First-principles data

As1 S2 Sb2 (space group C2/m, #12), at a pressure of 1 GPa by HSE06+D3(BJ) → calculated smallest direct gap 0.475 eV
Fr2Ga2As2O (space group C2/m) by r2SCAN+D3(BJ) → V/N 27.1 Å3/atom
As1 Bi2 Sb1 Sn2 Zn2 (space group P1, #1) by DFT (r2SCAN) → enthalpy of formation -0.06 eV/atom
C1 N1 V1 Zr1 (space group P4/nmm, #129) by DFT (r2SCAN) → enthalpy of formation -1.18 eV/atom
Ba2 Bi1 Nb1 O6 (space group C2/m, #12), +1.6% strain applied along the [001] axis by TASK → calculated energy band gap 2.74 eV [expt.: Ba2 Bi1 Nb1 O6 (double perovskite, R-3): band gap 2.8 eV (film, 300 K, UV-vis-NIR absorption)]
Cl3 Cu1 (space group C2/m, #12), -3.6% strain applied along the [001] axis by PBEsol+DMFT → largest persistent d-electron local moment in the paramagnet 0.064 μ_B, maximum short-time (τ = 0) d-shell moment 0.497 μ_B, quasiparticle mass renormalisation 1.023
Mg2NiO3 (space group Immm), -0.5% uniaxial strain along [100] by DFT (r2SCAN) → highest Gamma-point phonon wavenumber of the calculated cell 569.7 cm^-1, largest on-site spin moment 1.636 μ_B, strain energy per atom 0.230 meV per atom, uniaxial stress (tension positive) -1.601 GPa
Cl2 Lu2 Pb1 (space group R3̄m, #166) by BEEF-vdW → V/N 29.8 Å3/atom
Mg1 O3 Zn2 (space group P3m1, #156), under biaxial strain of +1% in the (0001) plane by DFT (LDA) → calculated energy band gap 1.30 eV [expt.: Mg1 O3 Zn2 (alloy, P63mc): band gap 3.99 eV (film, optical transmission)]
FrInO2 (space group I-42d) by hybrid DFT (HSE06) → enthalpy of formation -1.43 eV/atom
Ga1 O1 P1 S3 (space group P1, #1), +2.4% [001] uniaxial strain, lateral dimensions fixed by DD-r2SCANH → calculated energy band gap 4.98 eV
Br6 Hg1 In1 K1 (space group P312, #149) by PET-OMat-S+D3(BJ) (machine-learned potential) → bulk modulus K 17 GPa
Cu2 Mg1 Rh1 (space group P4/mmm, #123) by PET-OMat-S (machine-learned potential) → softest optical mode frequency at q = 0 (negative if unstable) 156.8 cm^-1
Al4 As4 In1 P1 (space group R3m, #160) by DFT-PBEsol (remark: doubtful) → average high-frequency dielectric constant 10.02, directionally averaged long-wavelength refractive index 3.165
Sr2CuO3 (space group Immm), +2.4% biaxial strain in the (001) plane, other dimensions held by HSE12 (remark: without LO-TO splitting) → highest optical phonon frequency at Γ 491 cm^-1
Br6 Cu2 Ru1 (space group R3̄, #148) by r2SCAN+rVV10 → enthalpy of formation -0.61 eV/atom